Within HSE06, hafnon (hafnium orthosilicate) is found to have a total (electronic + ionic) dielectric constant of 11.3. In experiments on it, the static permittivity is 9.71 (powder, LCR meter at 1 MHz).